Computed values

C6F8O4 [P-1], at 3 GPa | r²SCAN+D3(BJ) (remark: doubtful) | harmonic mean of the directional hole effective masses: 8.070 m_e
rhombohedral Al<sub>6</sub>Si<sub>5</sub> [R-3c] | MACE-MPA-0 (machine-learned potential) (remark: without LO-TO splitting) | maximum zone-center phonon frequency (no LO-TO splitting): 370 cm⁻¹
hexagonal tungsten disilicide, +1% uniaxial strain parallel to [0001] | DFT-r2SCAN | E<sub>onset</sub> (α = 10 μm⁻¹): 1.259 eV | reflectance R at λ = 589 nm: 55.90 % | refractive index n (λ = 589 nm): 6.031 | absorption index k at 589 nm: 2.295 | refractive index n (λ = 193 nm): 2.525 | absorption index k at 193 nm: 3.497; vs expt.: unstrained WSi2 (C11b, I4/mmm): refractive index 3.369 (single crystal, at 400 nm, along c, reflectivity and ellipsometry)
tetragonal Sc<sub>5</sub>In<sub>3</sub> [I4/mmm] | MACE-MPA-0 (machine-learned potential) | formation energy: -0.4 eV atom⁻¹
monoclinic TiMoTaC<sub>3</sub> [C2/c] | DFT-PBEsol | V/N: 10 Å3/atom
monoclinic ordered In<sub>1.25</sub>Ga<sub>0.25</sub>Al<sub>0.5</sub>NAs [Pm], lattice fixed to that of In<sub>5</sub>GaAl<sub>2</sub>N<sub>4</sub>P<sub>4</sub> | DFT-r2SCAN | computed E<sub>g</sub>: 0.0 eV
tetragonal FeV<sub>2</sub>Si<sub>2</sub> [P4/mbm] | PBEsol+SOC | computed E<sub>g</sub>: 0.0 eV
orthorhombic ZrRuSi [Pnma], -2.4% uniaxial strain parallel to [001] | DFT-r2SCAN | V/N: 16 Å3/atom; vs expt.: unstrained ZrRuSi (P-62m): volume 15.78 Å³/atom (diffraction)
MnNi2 [P21/m], -3% uniaxial strain along [100] | DFT-PBEsol | average DOS within approximately ±0.4 eV of the Fermi level: 1.284 states/eV per atom | maximum atom-resolved spin moment: 2.613 Bohr magnetons | E<sub>strain</sub>: 8.516 meV/atom | longitudinal stress in uniaxial tension (+) or compression (−): -8.631 GPa
tetragonal Rb<sub>2</sub>LiAuH<sub>6</sub> [I4/mmm] | RPA@r²SCAN (remark: doubtful: it includes the strain energy of another functional's geometry) | formation energy: -0.2 eV atom⁻¹
rhombohedral Cd<sub>2</sub>Hf<sub>7</sub>O<sub>16</sub> [R-3] | SevenNet-0 (machine-learned potential) | bulk modulus B: 178 GPa
NiAs-type aluminum arsenide, (0001) in-plane biaxial strain of -2% | GFN1-xTB (tight binding) (remark: doubtful: it relaxed to a cell whose proportions differ from the given one's by over 8%) | V/N: 16 Å3/atom; vs expt.: unstrained AlAs (F-43m): volume 22.67 Å³/atom (diffraction)
orthorhombic SrCaIrPtSn<sub>4</sub> [Amm2], (001) in-plane biaxial strain of +0.5% | DFT-r2SCAN | average DOS within approximately ±0.2 eV of the Fermi level: 0.372 states/eV per atom | E<sub>strain</sub>: 0.664 meV/atom | half-trace of the in-plane stress tensor (compression negative): 0.843 GPa
orthorhombic ordered Sn<sub>0.4</sub>Ge<sub>0.6</sub>S [Immm] | MS-B86bl | formation energy: -0.1 eV atom⁻¹
hexagonal LaYNi<sub>4</sub>Ga<sub>2</sub> [P-6m2], (0001) in-plane biaxial strain of +2.4% | DFT-HSE06 | computed E<sub>g</sub>: 0.0 eV
tetragonal manganese distannide [I4/mcm], +2.4% uniaxial strain parallel to [001] | SCAN | magnetic moment per atom: 0.8 μB/atom
tetragonal IrPt<sub>4</sub>Al<sub>5</sub> [P4/mmm], lattice fixed to that of IrCo<sub>4</sub>Al<sub>5</sub> | DFT-r2SCAN | average DOS within approximately ±0.2 eV of the Fermi level: 0.283 states/eV per atom | elastic stiffness constant C<sub>11</sub>: 483.7 GPa | elastic stiffness constant C<sub>12</sub>: 440.7 GPa | elastic stiffness constant C<sub>13</sub>: 482.9 GPa | elastic stiffness constant C<sub>33</sub>: 471.0 GPa | elastic stiffness constant C<sub>44</sub>: 206.9 GPa
CaMgGa4 [P6/mmm], on the lattice of SrMgGa4 | DFT-r2SCAN | average DOS within approximately ±0.2 eV of the Fermi level: 0.383 states/eV per atom
orthorhombic ordered Sn<sub>0.3</sub>Ge<sub>0.4</sub>Si<sub>0.3</sub> [Imm2] | DFT-HSE06 | a-axis length: 4.153 Å | b: 4.153 Å | lattice constant c: 29.39 Å | volumetric mass density: 4.788 g cm⁻³ | mean nearest-neighbor separation: 2.526 Å | minimum distance from Si to its nearest neighbors: 2.461 Å
trigonal Hf<sub>2</sub>SnS<sub>4</sub>Se<sub>2</sub> [P3m1], (0001) plane strained biaxially by +1.5%, remaining dimensions unchanged | rev-vdW-DF2 | median of the energy distribution of optical transitions: 4.023 eV | E<sub>strain</sub>: 4.705 meV/atom | half-trace of the in-plane stress tensor (compression negative): 2.196 GPa
AuSi4 [Ccce] | optB88-vdW (remark: doubtful: the k-mesh, or the interpolation on it, may be too coarse) | average DOS within approximately ±0.2 eV of the Fermi level: 0.415 states/eV per atom
In3AsSb2 [P-3m1], P3m1 order with 33% unlike pairs | DFT-HSE06 (remark: doubtful: a label or description may not fit the structure that was computed) | computed E<sub>g</sub>: 0.0 eV
orthorhombic HfNb<sub>2</sub>Ta<sub>6</sub>C<sub>6</sub> [Immm] | DFT-PBEsol | average DOS within approximately ±0.4 eV of the Fermi level: 0.424 states/eV per atom
VMnCoCu [Pmmm] | DFT (LDA) (remark: doubtful) | magnetic moment per atom: 0.4 μB/atom
PbSnSb2O8 [C2/m] | GW (G₀W₀@r²SCAN) | computed E<sub>g</sub>: 3.2 eV
tetragonal Sr<sub>4</sub>MgO<sub>5</sub> [I4/mmm] | DFT-HSE06 | V/N: 16 Å3/atom
YMgAl4 [F-43m] | DFT-HSE06 | V/N: 20 Å3/atom
monoclinic KTlO [C2/m], -3.6% strain along [010], no Poisson relaxation | DFT (LDA) | computed E<sub>g</sub>: 1.0 eV
hcp ruthenium [P6<sub>3</sub>/mmc], +1.5% uniaxial strain parallel to [11-20] | HSEsol | average DOS within approximately ±0.2 eV of the Fermi level: 0.604 states/eV per atom | Fermi velocity averaged over the Fermi surface: 8.915 10⁵ m/s
tetragonal LuFe<sub>10</sub>P<sub>2</sub> [P4/nmm] | DFT-PBE | a-axis length: 8.215 Å | lattice constant c: 4.657 Å
orthorhombic Ba<sub>2</sub>CuO<sub>3</sub> [Immm], -1.2% uniaxial strain parallel to [010] | DFT-r2SCAN | a-axis length: 3.813 Å | b: 4.066 Å | lattice constant c: 13.11 Å | volumetric mass density: 6.311 g cm⁻³ | mean nearest-neighbor separation: 2.203 Å | minimum distance from Cu to its nearest neighbors: 1.931 Å
Cu3Ag3In2 [R-3m], +3% biaxial strain in the (10-10) plane, other dimensions held | DFT-r2SCAN | half-trace of the in-plane stress tensor (compression negative): 5.716 GPa